Compound & Space group & System & Method & Volume [Å³/atom] & measured \\
\hline
Ca2CdSnS4 & I4/mmm, #139 & - & vdW-DF-cx & 22 & - \\
V3CAs & Pnma, #62 & no spin & r2SCAN meta-GGA & 12 & V3CAs (Cmcm): volume 12.21 Å³/atom (diffraction) \\
RbCo2F6 & P21/m, #11 & - & r2SCAN+U & 14 & - \\
K2AlIO6 & Fm-3m, #225 & - & GGA-PBE & 12 & - \\
rhombohedral NdAlO3 & - & - & r2SCAN meta-GGA & 11 & volume 10.69 Å³/atom (diffraction) \\
K3TaSe5 & P21, #4 & no spin & r2SCAN+rVV10 & 28 & - \\
Na2HfSe3 & C2/m & - & HSE06 hybrid DFT & 24 & - \\
CaTaS3 & Cmcm, #63 & - & r2SCAN meta-GGA & 21 & - \\
HgBF4 & Pmm2, #25 & - & r2SCAN meta-GGA & 15 & - \\
α-Mg2SiO4 & - & no spin & r2SCAN+U & 10 & Mg2SiO4 (Pnma): volume 10.34 Å³/atom (diffraction) \\
ν-DyBO3 & - & - & r2SCAN meta-GGA & 11 & - \\
TlInThF6 & P-6 & - & HSE06 hybrid DFT & 18 & - \\
BaAuBi & P63/mmc, #194 & - & r2SCAN+rVV10 & 32 & volume 31.84 Å³/atom (diffraction) \\
Cr2NiBe2 & I4/mmm & - & r2SCAN meta-GGA & 11 & - \\
Li7CuFe2O10 & P-1, #2 & - & r2SCAN+U & 8 & - \\
FeTiO3 & Cc & - & r2SCAN+U & 11 & FeTiO3 (R-3): volume 10.53 Å³/atom (diffraction) \\
Cd2Ni3F15 & P1, #1 & - & r2SCAN+U & 12 & - \\
Nb4O3 & Pm-3m, #221 & - & GGA-PBE & 12 & - \\
orthorhombic perovskite EuRhO3 & - & - & GGA-PBE & 12 & volume 11.71 Å³/atom (294 K, diffraction) \\
TbNi2BeSi & I4mm, #107 & - & GGA-PBE & 14 & - \\
Sr2NiPoO6 & P21/c, #14 & - & r2SCAN+U & 13 & - \\
LuHfAsSe & R3m, #160 & - & r2SCAN meta-GGA & 21 & - \\
Ge5Sb2Te5 & Pm, #6 & - & r2SCAN+D4 & 28 & - \\
pyrite-type PtO2 & - & - & HSE06+D3 & 10 & - \\
orthorhombic Co2C & Pnnm & - & GGA-PBE & 9 & volume 9.38 Å³/atom (diffraction) \\
BeMnSiO4 & I-4, #82 & - & r2SCAN+U & 11 & - \\
Zr2ReCo3 & C2/m, #12 & - & r2SCAN meta-GGA & 15 & - \\
KNaBiAs & P21/c & - & r2SCAN+rVV10 & 31 & - \\
KNiO2 & C2/m, #12 & - & r2SCAN+rVV10 & 12 & - \\
CsFeF3 & P4/mmm, #123 & - & r2SCAN meta-GGA & 15 & CsFeF3 (P63/mmc): volume 16.31 Å³/atom (diffraction) \\
SrLu2O4 & Cmcm, #63 & - & r2SCAN+U & 14 & - \\
Sc7Cl12 & R3, #146 & - & r2SCAN meta-GGA & 23 & - \\